Computed values

Calculations on CoGe2Ni2PtSi2 (Pm, #6) with r²SCAN (remark: doubtful: it includes the strain energy of another functional's geometry) yield a ΔH_f of -0.38 eV atom⁻¹. With BLYP, we obtain for ScRh6C2Se2 (Pm) a ΔH_f of -0.17 eV atom⁻¹. Calculations on the tin lead germanide Sn4PbGe5 (R3m, #160) with r²SCAN yield a ΔH_f of 0.11 eV atom⁻¹. With PBE+D3, we obtain for the copper zinc sulfide CuZnS2 (C2/m, #12) (remark: doubtful: it includes the strain energy of another functional's geometry) a ΔH_f of -0.34 eV atom⁻¹. With PET-OMat-S (machine-learned potential), we obtain for Hf2Si3C3Sn2 (R3m) a ΔH_f of 0.26 eV atom⁻¹. Calculations on the lutetium tantalum niobium oxide Lu2TaNbO8 (P2, #3) with PBE yield a ΔH_f of -3.19 eV atom⁻¹. With MACE-MPA-0 (machine-learned potential), we obtain for AlAs6GaSb4 (P3m1, #156) a ΔH_f of -0.05 eV atom⁻¹. With PBE, we obtain for NaYBi6 (P4/mmm) (remark: doubtful: it includes the strain energy of another functional's geometry) a ΔH_f of -0.24 eV atom⁻¹. With LDA, we obtain for the silver cadmium indium sulfide AgCd2InS4 (Pmn21, #31) (remark: doubtful: it includes the strain energy of another functional's geometry) a ΔH_f of -0.59 eV atom⁻¹. Calculations on the lead magnesium sulfide PbMgS2 (P3m1, #156) with PBEsol yield a ΔH_f of -0.83 eV atom⁻¹. With PBEsol, we obtain for stannite copper zinc germanium selenide (I-42m, #121) a ΔH_f of -0.34 eV atom⁻¹. With r²SCAN, we obtain for the potassium lithium bismuth oxide KLiBi2O6 (R3m, #160) a ΔH_f of -0.96 eV atom⁻¹. Calculations on the tantalum tungsten oxide TaWO5 (Amm2, #38) with vdW-DF yield a ΔH_f of -2.61 eV atom⁻¹. Calculations on the lithium gallium carbide LiGaC (P63/mmc, #194) with PBEsol+D3(BJ) (remark: doubtful: it includes the strain energy of another functional's geometry) yield a ΔH_f of 0.23 eV atom⁻¹. Calculations on the scandium indium nitride ScInN2 (C2/m, #12) with SevenNet-0 (machine-learned potential) yield a ΔH_f of -0.85 eV atom⁻¹. Calculations on titanium orthosilicate (P2, #3) with SevenNet-l3i5+D3(BJ) (machine-learned potential) yield a ΔH_f of -2.87 eV atom⁻¹. With MS2, we obtain for the scandium aluminum antimonide Sc5Al2Sb7 (C2/m, #12) (remark: doubtful: it includes the strain energy of another functional's geometry) a ΔH_f of -0.62 eV atom⁻¹. Calculations on Rb4HCl3 (Imma) with RPBE (remark: doubtful: it includes the strain energy of another functional's geometry) yield a ΔH_f of -1.44 eV atom⁻¹. Calculations on the potassium lanthanum zirconium oxide KLaZr2O6 (Fm-3m, #225) with PBE (remark: doubtful) yield a ΔH_f of -3.11 eV atom⁻¹. With r2SCAN+rVV10, we obtain for intermetallic AgIn2 (R-3m, #166) a ΔH_f of 0.06 eV atom⁻¹. With RPBE, we obtain for Ba2ZrTiO6 (Fm-3m) (remark: doubtful: it includes the strain energy of another functional's geometry) a ΔH_f of -2.98 eV atom⁻¹. Calculations on the vanadium cobalt silicide VCoSi (F-43m, #216) with MACE-MPA-0 (machine-learned potential) yield a ΔH_f of -0.46 eV atom⁻¹. Calculations on the lead zinc selenide PbZnSe2 (R-3m, #166) with LDA (remark: doubtful: it includes the strain energy of another functional's geometry) yield a ΔH_f of -0.43 eV atom⁻¹. With PBEsol, we obtain for zinc-blende silver bromide a ΔH_f of -0.38 eV atom⁻¹. When AgBr (Fm-3m) is measured, the formation enthalpy is -100.4 kJ/mol (298.15 K). With optB88-vdW, we obtain for the silver thallium telluride AgTlTe (Pnma, #62) a ΔH_f of -0.21 eV atom⁻¹. Experimentally, it has a formation enthalpy of -64 kJ/mol (at 298 K, by electromotive force measurements). With PET-OMat-S (machine-learned potential), we obtain for intermetallic PdAuSn6Bi2 (P2, #3) a ΔH_f of -0.13 eV atom⁻¹. Calculations on the silver aluminum platinum fluoride AgAlPt2F12 (P-1, #2) with WC (remark: doubtful: it includes the strain energy of another functional's geometry) yield a ΔH_f of -1.79 eV atom⁻¹. With MACE-MPA-0 (machine-learned potential), we obtain for the gadolinium gallium aluminum oxide Gd2GaAlO6 (Cm, #8) a ΔH_f of -3.09 eV atom⁻¹. Calculations on intermetallic CoRhAl2 (P4/mmm, #123) with PBEsol yield a ΔH_f of -0.85 eV atom⁻¹. With PBEsol, we obtain for PbZnTe2 (P-6m2) (remark: doubtful: it includes the strain energy of another functional's geometry) a ΔH_f of -0.11 eV atom⁻¹. With LDA, we obtain for lithium indium diselenide (P-4m2, #115) a ΔH_f of -0.87 eV atom⁻¹. With PBE, we obtain for AsIn4PSb2 (R3m, #160) a ΔH_f of -0.14 eV atom⁻¹.